Simulation summary

Formula	Symmetry	experiment	Functional	Remark	Result
Ta6Mo5Ni	Immm	-	r²SCAN	-	per-atom electron population of the occupied Ta(5d) states 3.9; EF-referenced center of mass of the occupied Ta 5d partial DOS -2.34 eV; per-atom electron population of the occupied Mo(4d) states 5.4; EF-referenced center of mass of the occupied Mo 4d partial DOS -2.18 eV; per-atom electron population of the occupied Ni(3d) states 8.7; EF-referenced center of mass of the occupied Ni 3d partial DOS -2.41 eV
Cs2SnIBr5	I4mm	Cs2SnIBr5 (alloy, Fm-3m): optical gap = 2.36 eV (film, UV-vis-NIR absorption edge)	HSE06	-	theoretical band gap 1.8 eV
CuZnPdF6	P-31c	-	r²SCAN	-	band-gap shift per unit pressure -17.6 meV/GPa; theoretical volume deformation potential of the band gap aV 1.66 eV; theoretical logarithmic volume derivative of the minimum direct bandgap 1.63 eV; d ln M/d ln V 0.07; bulk modulus under hydrostatic loading 94.6 GPa
Cs5InPb8	R-3m	-	r²SCAN	-	convex hull distance ΔE_hull 0.0 meV atom⁻¹; cohesive energy 2.37 eV/atom; D_calc 6.44 g cm⁻³; formation energy per atom including spin-orbit coupling -0.380 eV/atom
PrPt	Pnma	-	r²SCAN	metallic, and in good metals electrons carry most of the heat	bulk-to-shear modulus ratio 3.21; longitudinal acoustic velocity 3.50 km/s; transverse speed of sound 1.64 km/s; mean acoustic wave velocity 1.85 km/s; θD 189 K; minimum lattice contribution to the thermal conductivity 0.45 W/mK
Ge3Se2S	C2/m	-	r²SCAN	-	wavelength of the reflectance dip 400 nm; reflectance at the dip 65 %
Bi4I	C2/m	-	r2SCAN+rVV10	-	E_form -0.1 eV/atom
C10H6N4O4S2	P2_1/c	-	r2SCAN+rVV10 shifted to the HSE06 gap	-	a-axis refractive index at 589 nm 2.09; RI (λ = 589 nm, ⊥ ab plane) 2.53; nb(589 nm) 3.77
Sc3Zn4Ga2	C2/m	-	r²SCAN	-	incompressibility 89 GPa
La3Pd2Cu	P4/mmm	-	r²SCAN	-	intensity reflection coefficient at 450 nm 48 %; intensity reflection coefficient at 550 nm 48 %; intensity reflection coefficient at 633 nm 47 %; intensity reflection coefficient at 650 nm 46 %
Sc3Pt4In4	Immm	-	r²SCAN	-	average Bader charge of Sc 1.65 e; average Bader charge of Pt -1.60 e; average Bader charge of In 0.37 e
NaFeF3	Cmcm	-	r2SCAN+U	-	net magnetization 0.0 Bohr magnetons per atom
YCoGa	C2/m	-	r²SCAN	-	N(EF) 0.59 per eV per atom
SrAuZn11	C2/m	-	r²SCAN	-	ε2 at 3 eV excluding the intraband (Drude) term 11; ε2 at 5 eV excluding the intraband (Drude) term 3.6
Cu2InBSe4	I-4	-	r2SCAN shifted to the HSE06 gap	-	theoretical absorption onset energy minus bandgap 0.03 eV; direct absorption onset at α = 10 μm⁻¹ 2.64 eV; α_dir(589 nm) 4.1 per μm; ideal solar cell efficiency for a 0.5 μm thick absorber with direct absorption only 27.0 %
Ba2IrAuGe	P4/nmm	-	r²SCAN	-	average volume per atom 31 Å³ per atom
BiPdScSe3	P2_1/m	-	r2SCAN+rVV10	-	effective mass of electrons at an angle of 18° to the crystallographic a axis 0.28 m_e; electron effective mass along b 0.91 m_e; electron effective mass along a direction 18° from the reciprocal axis c* 1.9 m_e
Sr2CuSi3	Fmmm	-	r²SCAN	-	per-atom electron population of the occupied Cu(3d) states 9.8; EF-referenced center of mass of the occupied Cu 3d partial DOS -3.34 eV; per-atom electron population of the occupied Si(3p) states 3.5; EF-referenced center of mass of the occupied Si 3p partial DOS -2.73 eV
Zr2AuN	Cmcm	-	r²SCAN	-	elastic tensor component C44 102 GPa; elastic tensor component C55 95.8 GPa; elastic tensor component C66 43.1 GPa
Pd12Pt5Ag	C2/m	-	r²SCAN	-	mean Pd Bader volume 14.5 Å³; mean Pt Bader volume 16.7 Å³; mean Ag Bader volume 14.4 Å³
TaCoPd2	Amm2	-	r²SCAN	-	max. atomic-sphere spin moment ms 1.51 μB; E(best non-AM order) − E(best AM order) -30 meV per magnetic atom
UMn2Ge2	I4/mmm	-	r²SCAN	-	ρλ along the worst axis 33.4 ×10⁻¹⁶ Ω m²
ScNiPdSi3	I4/mmm	-	r²SCAN	-	Ni–Si nearest-neighbor distance 2.20 Å; Pd–Si nearest-neighbor distance 2.46 Å; Sc–Si nearest-neighbor distance 2.91 Å
two-layer pseudowollastonite (CaSiO3)	-	-	r²SCAN	-	per-atom electron population of the occupied Si(3p) states 0.9; VBM-referenced center of mass of the occupied Si 3p partial DOS -3.92 eV; per-atom electron population of the occupied O(2p) states 5.2; VBM-referenced center of mass of the occupied O 2p partial DOS -2.18 eV